Computed values

When BaO3Zr (Pm-3m) is measured, the Poisson's ratio is 0.31 and the Debye temperature is 544 K (from elastic constants, ultrasonic pulse echo). We ran GGA-PBEsol on cubic BaO3Zr in Pm-3m, cubic and found that its Poisson's ratio (Hill average) is 0.250, its longitudinal speed of sound in a polycrystal is 6.865 km/s, its transverse speed of sound in a polycrystal is 3.966 km/s and its elastic Debye temperature is 535.5 K. We ran GGA-PBEsol on RbGeI3 in Pm-3m and found that its Poisson's ratio (Hill average) is 0.265, its longitudinal speed of sound in a polycrystal is 2.879 km/s, its transverse speed of sound in a polycrystal is 1.629 km/s and its elastic Debye temperature is 157.7 K.